DFT results

1. rock-salt PbSe (Fm-3m, No. 225): LDA volume 27.0 Å³/atom; vs experiment: volume = 28.71 Å³/atom (diffraction)
2. Mg2Bi (P6/mmm, No. 191): SevenNet-l3i5 (machine-learned potential) (remark: doubtful: it relaxed to a cell whose proportions differ from the given one's by over 8%) volume 26.4 Å³/atom
3. VCr2O6 (P4_2/mnm, No. 136): PET-OMat-S (machine-learned potential) volume 10.2 Å³/atom
4. BiFeO3 (R3c), spins alternating (0001) planes: PBEsol volume 12.1 Å³/atom; vs experiment: BiFeO3 (R3c): volume = 12.48 Å³/atom (diffraction)
5. Pb2SnTiO6 (P4/mmm, No. 123), 12 GPa: CHGNet 0.3.0 (machine-learned potential) volume 12.5 Å³/atom
6. HfO2 (Pa-3, No. 205): PET-OMAD-S (machine-learned potential) volume 11.2 Å³/atom; vs experiment: HfO2 (P21/c): volume = 11.53 Å³/atom (diffraction)
7. Fe8Co7Ni (P4/mmm, No. 123): MACE-MPA-0 (machine-learned potential) volume 11.7 Å³/atom
8. Fe7Ir (P-6m2, No. 187), 4 GPa: r²SCAN+rVV10 volume 10.3 Å³/atom